## strontium platinum lithium arsenide (Sr<sub>2</sub>Pt<sub>3</sub>LiAs<sub>4</sub>) (space group P-4m2, tetragonal)
PET-OMAD-S (machine-learned potential) results
remark: without LO-TO splitting
highest Γ-point phonon frequency: 414 cm-1

## magnesium mercury manganese telluride (Mg<sub>2</sub>HgMnTe<sub>4</sub>) (space group P3m1, trigonal)
WC results
remark: not the ground state
net magnetic moment μ: 0.62 Bohr magnetons per atom

## vanadium cobalt germanide (VCo<sub>6</sub>Ge<sub>6</sub>) (space group P6/mmm, hexagonal)
optB86b-vdW results
mean density of states in a window of roughly ±0.4 eV centred on E<sub>F</sub>: 0.880 states/eV per atom
spin polarization ratio near the Fermi energy: 6.89 %
maximum local spin moment: 1.385 Bohr magnetons

## dicobalt arsenide (space group I4/mmm, tetragonal)
LDA results
calculated energy gap: 0.00 eV

## Hf5Bi4 (space group I4/m), -0.8% biaxial strain in the (001) plane
MS0 results
mean density of states in a window of roughly ±0.2 eV centred on E<sub>F</sub>: 1.024 states/eV per atom

## wurtzite gallium(III) phosphide, P = 2 GPa
LDA results
mean atomic volume: 19.7 Å³ per atom
experimental value: GaP (F-43m) at ambient pressure: volume 20.24 Å³/atom (diffraction)

## SrZrP<sub>2</sub>O<sub>8</sub> (space group P-3m1, trigonal)
LAK results
average electron effective mass: 0.87 m_e

## Co<sub>3</sub>Pd<sub>2</sub>Pt<sub>3</sub> intermetallic (space group P3m1, trigonal)
r2SCAN+rVV10 results
mean atomic volume: 13.6 Å³ per atom

## In<sub>5</sub>GaN<sub>5</sub>As (space group Cm, monoclinic), -2% equibiaxial strain in (001)
GFN1-xTB (tight binding) results
mean atomic volume: 17.3 Å³ per atom

## YCuTe2 (space group C2/m)
PBEsol results
mean atomic volume: 26.3 Å³ per atom

## Zn<sub>3</sub>Se<sub>2</sub>Te (space group I-4m2, tetragonal)
PET-MAD-S 1.6 (machine-learned potential) results
elastic stiffness constant C<sub>44</sub>: 37.77 GPa
Hill-averaged Poisson ratio: 0.281
longitudinal wave velocity of the polycrystalline aggregate: 4.136 km s⁻¹
transverse elastic wave velocity in the polycrystal: 2.281 km s⁻¹
Debye temperature from elastic constants: 260.3 K

## PtNi<sub>4</sub> intermetallic (space group I4/mmm, tetragonal)
PBEsol results
net magnetic moment μ: 0.54 Bohr magnetons per atom